Simulation summary

hybrid DFT (HSE06) predicts that a (11-20) slab of Sc2O [P-3m1, #164] (6.4 Å film) has a density of states within about 0.2 eV of the Fermi energy of 0.387 states/eV per atom.

In experiments on BaMn2Ge2 (I4/mmm), the ordered moment is 3.6 μB (for Mn, 2 K, neutron diffraction). hybrid DFT (HSE06) gives BaMn2Ge2 [I4/mmm] a density of states within about 0.2 eV of the Fermi energy of 0.315 states/eV per atom, a spin polarisation of the electronic states near the Fermi level of 42.83 % and a maximum local spin moment of 3.946 μ_B.

DFT (r2SCAN) predicts that a Co_{B}^0 center in LaFeCoB2 [I-4m2, #119] (25-atom cell) (remark: doubtful: the average over energy may be far from the value at the Fermi level itself, and can even change the other way) has a density of states within about 0.4 eV of the Fermi energy of 0.773 states/eV per atom.

optB88-vdW predicts that a V_{P}^0 center (next to 1 Pd and 3 Si) in PdSi2P3 [Imm2, #44] (30-atom cell, from the pure elements) (remark: doubtful: it includes the strain energy of another functional's geometry) has an E_f of 2.4 eV.

hybrid DFT (HSE06) predicts that Cu2CdSiS3Se [Cm, #8] has a calculated largest energy gap near the Fermi level of 2.094 eV and a calculated gap between the highest occupied and lowest unoccupied levels of 2.094 eV.

hybrid DFT (HSE06) gives a (11-20) slab of ZrMo2SiC4 [P3m1, #156] (8.5 Å film) a density of states within about 0.2 eV of the Fermi energy of 0.229 states/eV per atom.

PET-OMat-S (machine-learned potential) gives a (010) slab of ordered InGaS0.5Te2.5 [Cm, #8] (4.2 Å film) a specific surface energy of 0.1 J/m2.

DFT (r2SCAN) predicts that WIrCo2 [Cmcm] has a cell volume per atom of 13 Å^3/atom.